Simulation summary

HSE06+D3(BJ)-ATM run on InGaZnO4 (R3m), (11-20) surface, 5.0 Å film finished: ionization energy = 6.77 eV
GGA-PBE run on (100) orthorhombic HfSnO4 surface (Cmmm, orthorhombic), 13.6 Å thick film finished: electron affinity (EA) = 5.99 eV
r²SCAN run on rhombohedral IrCuAl4 (R-3m, rhombohedral), neutral H at an interstitial site (H_i), 24-atom supercell finished: near-Fermi-level density of states (DOS, window half-width ≈ 0.4 eV) = 0.343 states/eV per atom
GGA-PBEsol run on (11-20) rhombohedral Zr2NC surface (R-3m, rhombohedral), 8.2 Å thick film finished: average distance from each atom to its closest neighbor = 2.203 Å, z_max − z_min of the slab's atomic positions = 6.477 Å, minimum interatomic distance = 2.157 Å
GGA-PBEsol run on Ba2LaSbO6 (C2/m), (010) surface, 12.1 Å film finished: electron affinity (EA) = 2.73 eV
r²SCAN run on (110) CaC2-type strontium dicarbide surface, 8.7 Å thick film finished: specific surface energy = 0.42 J m-2
HSE06@PBE run on orthorhombic WMoSe4 (Pmmn, orthorhombic), two-dimensional crystal, thickness 1 layer finished: calculated bandgap = 2.04 eV; vs expt.: Mo0.5W0.5Se2 (monolayer, P63/mmc): optical gap 1.65 eV (monolayer, 12 K, photoluminescence)
LDA run on BaTiO3 (Pm-3m) finished: average volume per atom = 12.2 Å^3/atom; vs expt.: volume 13.14 Å³/atom (298 K, diffraction)